First-principles data

Experiment gives SnTe (Fm-3m) a volume of 31.55 Å³/atom (diffraction). r2SCAN+rVV10 gives B2 SnTe a cell volume per atom of 29 A^3/atom.

r2SCAN+U predicts that Cu8Fe2O21P4 (C2) has a cell volume per atom of 12 A^3/atom.

r2SCAN+rVV10 predicts that PdSiSe3 (C2/m) has a cell volume per atom of 24 A^3/atom.

r2SCAN+rVV10 predicts that ordered W0.5Mo0.5S2 (Cmm2) has a cell volume per atom of 18 A^3/atom.

r2SCAN+rVV10 predicts that Bi3AsS6 (P2_1/m) has a cell volume per atom of 26 A^3/atom.

Measurements on Mo5Cu4O17 (P-1) find a volume of 12.15 Å³/atom (diffraction). r²SCAN predicts that Mo5Cu4O17 (P-1) has a cell volume per atom of 12 A^3/atom.

r2SCAN+U predicts that SrNi2FeP3O12 (Imma) has a cell volume per atom of 12 A^3/atom.

As measured, CeBS3 (Pna21) has a volume of 20.45 Å³/atom (298 K, diffraction). r²SCAN gives CeBS3 (Pna2_1) a cell volume per atom of 21 A^3/atom.